First-principles data

r²SCAN+D3(BJ) predicts that TeAs2 in P-3m1 (at 0.5 GPa) has a volume of 24.4 Å³ per atom.
r²SCAN+D3(BJ) predicts that alpha-KrF$_2$ has a volume of 17.9 Å³ per atom.
r²SCAN+D3(BJ) gives I$_2$Br in C2, monoclinic (-0.5% [100] uniaxial strain) a volume of 40.4 Å³ per atom.
SevenNet-l3i5 (machine-learned potential) predicts that Fe$_{10}$SnGe in C2/m, monoclinic has a volume of 12.5 Å³ per atom.
r²SCAN predicts that CuSO$_4$ in C2/c, monoclinic has a volume of 12.7 Å³ per atom. Experimentally, CuSO4 (Pnma) has a volume of 11.27 Å³/atom (100 K, diffraction).
GGA-PBEsol predicts that In$_5$PSb$_4$ in Cmmm, orthorhombic (under an applied pressure of 3 GPa) has a volume of 24.2 Å³ per atom.
r²SCAN gives AgCu2PTe4 in Ama2 a volume of 26.9 Å³ per atom.
r²SCAN gives LaTiP₂ in R3̄m, no. 166 a volume of 20.7 Å³ per atom.
GGA-PBEsol gives BaPt$_3$B in P4mm, tetragonal a volume of 17.0 Å³ per atom.
r²SCAN+D3(BJ) predicts that Br$_3$F in Cmc2$_1$, orthorhombic (under an applied pressure of 6 GPa) has a volume of 21.5 Å³ per atom.
HSE03 predicts that Ge2W in I4/mmm has a volume of 15.0 Å³ per atom.
GGA-PBEsol predicts that Nb$_{15}$Co in Cmmm, orthorhombic has a volume of 17.0 Å³ per atom.
PET-OMAD-S (machine-learned potential) predicts that Tl$_2$AgRhCl$_6$ in Fm$\bar{3}$m, cubic has a volume of 23.9 Å³ per atom.
GGA-PBEsol gives Cs$_2$CrClBr$_5$ in I4mm, tetragonal (FM ordering) a volume of 31.6 Å³ per atom.
GGA-PBEsol gives Rb2BaZn2S4 in P-1 (P-1 order with 50% unlike pairs) a volume of 27.3 Å³ per atom.
PBE+U gives CsMn$_4$O$_5$F in P$\bar{4}$m2, tetragonal a volume of 13.5 Å³ per atom.